Calculated properties

Q: What does PBEsol give for rhombohedral K2CaC2O6 (R-3m) ((10-10) in-plane biaxial strain of -1%)?
A: The frequency of the lowest Γ-point optical mode (negative values denote imaginary frequencies) is 63.28 1/cm, the mean clamped-ion dielectric constant is 2.630 and the long-wavelength refractive index n∞ averaged over polarisation directions is 1.622.
In experiments on unstrained K2CaC2O6 (R-3m), the refractive index is 1.605 (at 589 nm, in the basal plane).

Q: What does LDA give for orthorhombic Na9Ga4 (Cmcm) ((001) biaxial strain, ε∥ = +3%, ε⊥ = 0) (remark: doubtful)?
A: The average DOS within approximately ±0.4 eV of the Fermi level is 0.393 states/eV per atom.

Q: What does PBE give for a two-dimensional structure of Hf3ZrSe8 (biaxial in-plane strain ε = +2.25%)?
A: The theoretical energy gap is 0.8 eV.

Q: What does HSE06@PBE give for cubic aluminum arsenide (uniaxially strained by -1% along [111])?
A: The theoretical energy gap is 2.1 eV.
As measured, unstrained AlAs (zinc blende, F-43m) has a band gap of 2.2 eV (300 K).

Q: What does PBE give for orthorhombic Na7CrP4 (Pmn21)?
A: The volume is 22 Å³ per atom.

Task: estimate the PBE result for orthorhombic MoSi2C3 (Imm2) (-2.25% strain along [100], no Poisson relaxation).
Answer: ⟨dNN⟩ 1.900 Å, distance from silicon to the closest atom in its first coordination shell 1.868 Å and longest Si–X distance (X = first-shell neighbor) 1.892 Å

Q: What does r2SCAN give for Pb2Si (Imm2)?
A: The average DOS within approximately ±0.2 eV of the Fermi level is 0.169 states/eV per atom.

Q: What does PBE give for orthorhombic WSb2 (Fdd2)?
A: The average DOS within approximately ±0.4 eV of the Fermi level is 0.616 states/eV per atom.